First-principles data

According to r²SCAN, RbHS (rubidium hydrosulfide) (R3m, #160) has a cell volume per atom of 26.5 Å³ per atom.

According to r2SCANh, InAl2P2Sb (I-4m2, #119) has a theoretical energy gap of 1.79 eV.

According to r²SCAN, KCa2InBr6 (R3, #146) (remark: without LO-TO splitting) has a highest-frequency Γ mode without LO–TO splitting of 200 1/cm.

According to B3PW91, Tl2CdZnF6 (P4/mmm, #123) (external pressure of 2 GPa) has a theoretical direct gap E_g,dir of 5.542 eV.

According to HSE06, SrGa2B2N (I4/mmm, #139) (external pressure of 5 GPa) has a near-Fermi-level density of states (DOS, window half-width ≈ 0.2 eV) of 0.164 states/eV per atom.

According to PBEsol, MnFe3 (Pm-3m, #221) (remark: doubtful) has a cell volume per atom of 10.4 Å³ per atom.

According to r²SCAN, Cu2Sb-type manganese aluminum germanide has an a-axis lattice constant of 3.859 angstrom, a c of 5.977 angstrom, a crystallographic density D_x of 5.767 g/cc, a mean nearest-neighbour distance of 2.521 angstrom, a minimum first-shell distance around Mn of 2.561 angstrom and a maximum first-shell bond length around manganese of 2.728 angstrom. In experiments on it, a = 3.914 Å and the density is 5.65 g/cm³ (tetragonal).

At the r²SCAN level, Ag3BiTe4 (C2/m) shows a formation energy of -0.10 eV atom⁻¹.

At the SevenNet-l3i5 (machine-learned potential) level, CaF2 (Fm-3m) (+3.38% shear strain between [110] and [001]) shows a lowest q = 0 optical phonon frequency ν_opt (minus sign if imaginary) of 201.2 1/cm.

According to SOGGA, Zr4Ta4AgAu3 (I4mm, #107) has a near-Fermi-level density of states (DOS, window half-width ≈ 0.4 eV) of 0.808 states/eV per atom.

According to PBEsol, β-tin (I4_1/amd, #141) (+2% (110) biaxial strain, out-of-plane dimension fixed) has a lowest q = 0 optical phonon frequency ν_opt (minus sign if imaginary) of 43.31 1/cm.

At the r²SCAN level, Hf2MoIn (P4/mmm, #123) shows a lowest q = 0 optical phonon frequency ν_opt (minus sign if imaginary) of 90.92 1/cm.

According to r²SCAN, Cr2InB2 (Cmmm, #65) (ε_[010] = +4.5%, uniaxial) has a cell volume per atom of 11.0 Å³ per atom.

At the MS1 level, Ag5Al3 (Cmmm) shows a near-Fermi-level density of states (DOS, window half-width ≈ 0.2 eV) of 0.204 states/eV per atom.

According to SevenNet-l3i5 (machine-learned potential), LaPd2Al (P63/mmc) has a C44 of 22.11 GPa, a Poisson's ratio (Voigt–Reuss–Hill average) of 0.388, a speed of sound (longitudinal, polycrystalline) of 3.994 km/s, an aggregate shear-wave velocity V_S of 1.708 km/s and a θ_D from elastic constants of 208.5 K.

According to PBEsol, MgInCu (P4/nmm, #129) (remark: doubtful) has a near-Fermi-level density of states (DOS, window half-width ≈ 0.2 eV) of 0.333 states/eV per atom.

According to SCAN0, ZnIr2Se4 (Fd-3m, #227) has a theoretical direct gap E_g,dir of 2.627 eV.

At the MS0 level, MgZn3S2Se2 (R3m, #160) (remark: doubtful: the cell isn't fully relaxed) shows a formation energy of -0.90 eV atom⁻¹.

At the HSE06 level, Sc2MnIr2Sn (P-3m1, #164) shows a near-Fermi-level density of states (DOS, window half-width ≈ 0.2 eV) of 0.253 states/eV per atom, a spin polarization P close to the Fermi level of 11.99 %, an isotropic shear modulus μ (Hill approximation) of 57.03 GPa, an E_VRH of 151.0 GPa, a C11 of 250.4 GPa and a C12 of 106.1 GPa.

At the HSE06 level, IrPS (P2_13, #198) (ε_[001] = +1.2%, uniaxial) shows a cell volume per atom of 15.1 Å³ per atom.

According to evGW0@r2SCAN, K2PtS2 (Cmc2_1, #36) (external pressure of 4 GPa) has a theoretical energy gap of 3.04 eV.

At the r²SCAN level, SrZrAs2O8 (C2/m) shows an a-axis lattice constant of 8.453 angstrom, a unit-cell parameter b of 5.604 angstrom, a c of 7.601 angstrom, a crystallographic density D_x of 4.215 g/cc, a mean nearest-neighbour distance of 1.782 angstrom and an interaxial angle β in the conventional cell of 92.16 degrees.

According to HSE06, NaLi2Bi (Immm, #71) has a theoretical energy gap of 0.82 eV.

At the r²SCAN level, Mg3AlGaSe6 (R3m, #160) shows a crystallographic density D_x of 3.965 g/cc, a mean nearest-neighbour distance of 2.518 angstrom, an a-axis lattice constant of 4.001 angstrom, a c of 58.31 angstrom and an average distance from the Se site to the atoms in its nearest-neighbour shell of 2.600 angstrom.

According to HISS+SOC, BiTaSe4 (I41/a) has a CBM effective mass of 0.56 m_e.

According to MACE-MPA-0 (machine-learned potential), Ti3HfAl8 (P3m1) has a C44 of 71.48 GPa, a Poisson's ratio (Voigt–Reuss–Hill average) of 0.264, a speed of sound (longitudinal, polycrystalline) of 7.335 km/s, an aggregate shear-wave velocity V_S of 4.157 km/s and a θ_D from elastic constants of 541.3 K.

According to r²SCAN, Sr2RuCdO6 (C2/m, #12) has a formation energy of -1.98 eV atom⁻¹.

According to B3LYP, InAl2N3 (P-3m1, #164) (ε_[1-100] = +1%, uniaxial) has a theoretical energy gap of 4.07 eV.

According to AFQMC, MgCN2 (R-3m) has a cohesive energy of the solid of 5.394 eV atom⁻¹.

According to r²SCAN, BaCd2 (P6/mmm, #191) (remark: doubtful: it relaxed to a cell whose proportions differ from the given one's by over 8%) has a near-Fermi-level density of states (DOS, window half-width ≈ 0.2 eV) of 0.872 states/eV per atom, an average band velocity magnitude at E_F of 4.541 10⁵ m/s, an isotropic shear modulus μ (Hill approximation) of 9.35 GPa, an E_VRH of 25.15 GPa, a C11 of 53.35 GPa and a C12 of 28.79 GPa.

At the MACE-MPA-0 (machine-learned potential) level, TaCu (P-6m2, #187) (remark: without LO-TO splitting) shows a highest-frequency Γ mode without LO–TO splitting of 163 1/cm.

According to vdW-DF-C09, Cu3As (tricopper arsenide) (P6_322, #182) has a near-Fermi-level density of states (DOS, window half-width ≈ 0.2 eV) of 0.420 states/eV per atom.